Calculated properties

compound & space group & system & method & calculated VBM–CBM gap [eV] & lab value \\
\hline
ordered Na0.5Li0.5AsSe2 & Cm & - & mBJ & 0.70 & - \\
La2FeAlO6 & P4/mmm & at p = 4 GPa & PBEsol & 0.00 & - \\
A15 Nb3Ga & - & - & r2SCAN+rVV10 & 0.00 & band gap 0 eV (a metal, no gap) \\
ordered Sc0.5In0.5N & P4/mmm & -3% strain along the [110] axis, no transverse cell relaxation & HSEsol & 1.70 & - \\
Ba2SnTiO6 & P4mm & under +4.5% shear between [001] and [100] & GW (G₀W₀@PBE) & 4.15 & - \\
ordered Cd0.5Hg0.5S & P3m1 & - & WC & 0.15 & - \\
ordered W0.25Mo0.75O3 & - & atomically thin sheet, biaxial in-plane strain ε = +2% & HSE06@PBE & 3.47 & - \\
SnTi3S8 & P-4 & - & r2SCANh & 2.20 & - \\
PbGeO3 & Pm-3m & under uniaxial strain of +2% in the [001] direction & vdW-DF-cx & 0.00 & PbGeO3 (phase not stated): optical gap 3.94 eV (powder, nanostructure, flower-like microstructures of nanorods 100-300 nm wide, optical absorption edge) \\
alpha-cristobalite-type CO2 & - & at p = 9 GPa & optB88-vdW & 6.33 & - \\
ordered Sn0.25Ge0.75Se0.5Te0.5 & Pm & biaxial ε∥ = -2%, (001) plane & LDA & 0.00 & - \\
InVS2Se2 & P3m1 & - & HSE06 & 0.00 & - \\
ordered Sn0.125Si0.875 & R3 & biaxial ε∥ = -4.5%, (11-20) plane & PBE & 0.00 & - \\
Sr2ScTaO6 & C2/c & biaxial ε∥ = +1%, (001) plane & PBE & 3.48 & - \\
MoPb2 & P6_422 & under uniaxial strain of -1.5% in the [1-100] direction & r2SCAN & 0.00 & - \\
GaAlO3 & Pmn21 & - & PBEsol & 2.49 & GaAlO3 (alloy, R-3c): band gap 6.45 eV (film, XPS energy-loss onset) \\